Computed values

Within rev-vdW-DF2, NbMoSe3S (P3m1) (+3% biaxial strain in the (0001) plane) is found to have a volume of 22 Å³/atom. Pb<sub>2</sub>CGe (Pm, monoclinic) was studied in PBEsol, where its volume equals 22 Å³/atom. Within PBEsol+D3(BJ), CuInC2O6 (R-3) is found to have a volume of 10 Å³/atom. LiMn3Fe2O8 (R3m) (at 3 GPa) was studied in SevenNet-0 (machine-learned potential), where its volume equals 11 Å³/atom. anatase IrO2 (I41/amd) was studied in r2SCAN, where its volume equals 12 Å³/atom. In experiments on IrO2 (P42/mnm), the volume is 10.68 Å³/atom (diffraction). Within PBE, BiVO<sub>4</sub> (Cmmm, orthorhombic) is found to have a volume of 13 Å³/atom. In experiments on BiVO4 (Pbcn), the volume is 13.51 Å³/atom (diffraction). Within SevenNet-0 (machine-learned potential), Mg<sub>3</sub>ZnS<sub>4</sub> (Pm-3m, cubic) is found to have a volume of 18 Å³/atom. Within PBEsol, SnGeCS (R3m, rhombohedral) (pressurized to 8 GPa) is found to have a volume of 17 Å³/atom. InTe (C2/m, monoclinic) was studied in PBE+D3(BJ), where its volume equals 31 Å³/atom. Measurements on InTe (Fm-3m) find a volume of 29.22 Å³/atom (diffraction). TaVH (Cm, monoclinic) was studied in MACE-MPA-0 (machine-learned potential), where its volume equals 11 Å³/atom. ErNbC<sub>2</sub> (R-3m, rhombohedral) was studied in r2SCAN, where its volume equals 13 Å³/atom. MgCoO2 (Cm) (-1% biaxial strain in the (100) plane) was studied in PBE, where its volume equals 12 Å³/atom.